Simulation summary

1. Sn₅Si₉ (No. 160): DFT-PBE (remark: doubtful: it includes the strain energy of another functional's geometry) E_f 0.18 eV/atom
2. MoVS₂Se₂ (No. 187): DFT (LDA) (remark: doubtful: it includes the strain energy of another functional's geometry) E_f -0.95 eV/atom
3. CuAsBr4 (C2/m): PBE+D3 (remark: doubtful: it includes the strain energy of another functional's geometry) E_f -0.48 eV/atom
4. GeSb2SeTe3, sheet: RPBE (remark: doubtful: the k-points may have missed a band edge, or a crossing of bands) calculated VBM–CBM gap 0.41 eV
5. HgZn₃S₂Se₂ (No. 156): DFT (LDA) (remark: without LO-TO splitting) maximum zone-center phonon frequency (no LO-TO splitting) 343 cm⁻¹
6. InAlN₂ (No. 8), -3% [100] uniaxial strain: HSE06+D3(BJ) calculated VBM–CBM gap 2.43 eV; vs lab value: Al0.5In0.5N (alloy, wurtzite, P63mc): optical gap 2.56 eV (film, sputtered on sapphire, degenerate n-type 10^20-10^21 cm-3, Burstein-Moss shifted)
7. ReTe2, sheet: CHGNet 0.3.0 (machine-learned potential) lowest zone-centre optic mode frequency (negative when imaginary) 91.05 cm⁻¹
8. L21 Co₂MnSb: DFT-r2SCAN mean magnitude of the group velocity on the Fermi surface 8.211 10⁵ m/s, VRH shear modulus G 88.39 GPa, Hill-averaged Young's modulus 228.0 GPa, single-crystal elastic constant C11 261.8 GPa, single-crystal elastic constant C12 140.3 GPa, single-crystal elastic constant C44 113.6 GPa
9. Li2IrReO6 (R3): DFT-PBEsol average volume per atom 9.9 A^3/atom
10. Mg4SnGeSi2N8 (P1): PET-OMat-S (machine-learned potential) E_f -0.86 eV/atom
11. HfZr₄V₂N₇ (No. 8), ε_biax = +1% in the (001) plane: PET-MAD-S 1.6 (machine-learned potential) average volume per atom 11.3 A^3/atom
12. BaSrTi₂O₆ (No. 38), ε_biax = -1.2% in the (001) plane: SevenNet-l3i5+D3(BJ) (machine-learned potential) elastic strain energy 3.809 meV per atom, mean in-plane stress (negative in compression) -4.122 GPa
13. ScPb₂NbO₆ (No. 25), +0.8% [010] uniaxial strain: TPSS calculated lowest direct bandgap 2.458 eV; vs lab value: unstrained ScPb2NbO6 (alloy, Pm-3m): band gap 3.2 eV (optical absorption edge)
14. Ni₂PtPd (No. 47): DFT-PBEsol density 13.62 g/cm³, mean nearest-neighbor separation 2.597 Å, unit-cell parameter a 2.674 Å, b-axis lattice constant 3.576 Å, c 5.340 Å, ⟨dNN⟩ (Ni site, 12-fold coordination) 2.625 Å
15. BaSnP₂O₈ (No. 12), +1.6% [001] uniaxial strain: DFT-PBE average volume per atom 15.1 A^3/atom; vs lab value: unstrained BaSnP2O8 (C2/m): volume 14.13 Å³/atom (293 K, diffraction)
16. MoFeSn (No. 194), ε_biax = -3% in the (0001) plane: PET-OMat-S (machine-learned potential) elastic strain energy 29.08 meV per atom, mean in-plane stress (negative in compression) -10.18 GPa
17. rutile TiO₂ (No. 136), ε_biax = -0.5% in the (001) plane: r²SCAN+D3(BJ) lowest zone-centre optic mode frequency (negative when imaginary) 90.16 cm⁻¹, average high-frequency dielectric constant 7.010, long-wavelength index of refraction (isotropic average) 2.648, signed birefringence (nε − nω) 0.207; vs lab value: unstrained TiO2 (rutile, P42/mnm): electronic permittivity 7, refractive index 2.71 (at 500 nm), size of the birefringence 0.279 (single crystal, at 650 nm)
18. CsTlFBr (P4mm): DFT (LDA) (remark: doubtful) mh* (harmonic average over directions) 0.730 m_e
19. GeSi3O8 (C2/m), -0.5% biaxial strain in the (100) plane: HSE06@PBE calculated VBM–CBM gap 5.65 eV
20. In₂TeS (No. 69), ε_biax = -0.5% in the (001) plane: DFT-PBEsol elastic strain energy 0.308 meV per atom, mean in-plane stress (negative in compression) -0.330 GPa
21. Ga₂PAs (No. 35), -2% [100] uniaxial strain: GFN1-xTB (tight binding) elastic strain energy 2.770 meV per atom, uniaxial tensile stress (negative in compression) -1.950 GPa
22. RuCuAg (I4mm), +1.5% biaxial strain in the (110) plane: PET-OMat-S (machine-learned potential) average volume per atom 14.6 A^3/atom
23. nantokite (CuCl), (110) in-plane biaxial strain of +1.5%, no out-of-plane cell relaxation: GFN1-xTB (tight binding) lowest zone-centre optic mode frequency (negative when imaginary) 207.7 cm⁻¹
24. ScMnSi (No. 189), ferromagnetic configuration: DFT-PBEsol near-Fermi-level density of states (DOS, window half-width ≈ 0.4 eV) 0.626 states/eV per atom, spin polarisation of the electronic states near the Fermi level -25.51 %, largest local magnetic moment (spin contribution) 2.052 μ_B